DFT results

- SnSe in P3m1, +1.2% isotropic strain within the (0001) plane: LAK (remark: doubtful: so small a gap may close between the k-points) theoretical band gap Eg 0.05 eV [lab value: unstrained SnSe (orthorhombic Pnma layered): band gap = 0.86 eV (300 K, earlier reports)]
- MgHgO2 in R-3m, +2.4% uniaxial strain along [0001], other dimensions held: HSE06 theoretical band gap Eg 3.06 eV
- BaGeAs2O8 in C2/m, +0.5% isotropic strain within the (001) plane: HSE06 theoretical band gap Eg 5.07 eV
- InZnScO4 in Imma: GW (G₀W₀@PBE) theoretical band gap Eg 3.79 eV
- BiSbSSe2 in P3m1: PBE0 theoretical band gap Eg 1.18 eV
- Se2I2BrCl in P1: r2SCAN+D3(BJ) theoretical band gap Eg 1.00 eV
- CuAuRb2Se2 in C2/m, uniaxial strain ε = +1% along [001]: HSE06 theoretical band gap Eg 2.37 eV
- AlGaIn2P4 in Pmm2, using the In2GaAlAs4 cell parameters: r2SCAN+D3(BJ) theoretical band gap Eg 1.03 eV [lab value: unstrained Al0.25Ga0.25In0.5P (alloy, F-43m): band gap = 2.25 eV (disordered alloy, at direct-indirect crossover composition)]